{"formula": "CoNiSi4", "sg": "R-3m", "case": "neutral Co vacancy, 24-atom cell, from the pure elements", "xc": "DFT (LDA)", "formation enthalpy [eV]": 3.27}
{"formula": "PtS₄Sn", "sg": "P3̄m1, No. 164", "case": "biaxially strained by +2% in the (0001) plane", "xc": "PBE+D3(BJ)", "lattice constant a [Å]": 3.687, "c lattice constant [Å]": 10.34}
{"formula": "BiSbSe₃", "sg": "R3m, No. 160", "case": "isolated sheet, N = 2 layers", "xc": "PBE+D3(BJ)", "remark": "doubtful", "conduction band minimum below the vacuum level [eV]": 4.96}
{"formula": "O₂Zr", "sg": "P4₂/nmc, No. 137", "case": "(100) face, film 10.8 angstroms in thickness", "xc": "DFT-PBEsol", "conduction band minimum below the vacuum level [eV]": 2.37, "expt.": "O2Zr (phase not stated): electron affinity = 2.5 eV"}
{"formula": "W3MoS8", "sg": "P-6m2", "xc": "PBE+D3(BJ)", "lattice constant a [Å]": 3.152, "c lattice constant [Å]": 24.23}
{"formula": "C₂SiW", "sg": "P6₃mc, No. 186", "case": "Siᵢ⁰, 32-atom supercell", "xc": "DFT-PBEsol", "average DOS within approximately ±0.4 eV of the Fermi level [states/eV per atom]": 0.377}
{"formula": "LaMg₂Ni", "sg": "Cmcm, No. 63", "case": "(001) face, film 4.1 angstroms in thickness", "xc": "DFT-r2SCAN", "average DOS within approximately ±0.2 eV of the Fermi level [states/eV per atom]": 0.866}
{"formula": "Al₄CuRu", "sg": "R3̄m, No. 166", "xc": "DFT (LDA)", "average DOS within approximately ±0.2 eV of the Fermi level [states/eV per atom]": 0.368}
{"formula": "GaAlNP", "sg": "R3m", "case": "(11-20) surface, 7.1 Å film", "xc": "DFT-PBE", "surface energy σ [J m⁻²]": 0.50}
{"formula": "C54 TiGe2", "sg": "Fddd", "xc": "DFT-PBEsol", "lattice constant a [Å]": 4.992, "b-axis lattice constant [Å]": 8.526, "c lattice constant [Å]": 8.732, "density [g/cm³]": 6.904, "mean nearest-neighbour distance [Å]": 2.609, "minimum nearest-neighbour distance [Å]": 2.609, "expt.": "a = 8.618, b = 5.037, c = 8.796 Å (powder XRD, on the paper's own axes), density = 6.69 g/cm³ (TiSi2 type, X-ray)"}
{"formula": "SSeW", "sg": "Cm, No. 8", "case": "isolated sheet, N = 3 layers", "xc": "optB88-vdW", "remark": "doubtful", "E_vac − E_VBM [eV]": 5.16}
{"formula": "Cu3NiAl4", "sg": "Im-3m", "xc": "DFT (LDA)", "average DOS within approximately ±0.4 eV of the Fermi level [states/eV per atom]": 0.238}
{"formula": "GaP", "sg": "P3m1", "case": "Sn substituting for Ga, under +0.75% of biaxial strain in the (0001) plane, 1 in 18", "xc": "DFT-PBE", "lattice constant a [Å]": 3.909, "c lattice constant [Å]": 6.381, "average distance from the impurity site to the 4 nearest atoms [Å]": 2.545, "lattice volume change on a per-atom basis [%]": 0.110}
{"formula": "Ag₄LaLi₃", "sg": "Im3̄m, No. 229", "xc": "PET-OMAD-S (machine-learned potential)", "G_VRH [GPa]": 8.76, "aggregate Young's modulus Y (VRH) [GPa]": 24.38, "highest zone-center phonon frequency of the computed cell [cm^-1]": 312.8}
{"formula": "CuPt-ordered InP₀.₅As₀.₅", "sg": "R3m, No. 160", "case": "(112̄0) face, film 6.3 angstroms in thickness", "xc": "DFT (LDA)", "remark": "doubtful: it includes the strain energy of another functional's geometry", "surface energy σ [J m⁻²]": 0.75}
{"formula": "AuGaTe₂", "sg": "P3m1, No. 156", "case": "(112̄0) face, film 4.4 angstroms in thickness", "xc": "optB88-vdW", "conduction band minimum below the vacuum level [eV]": 3.94}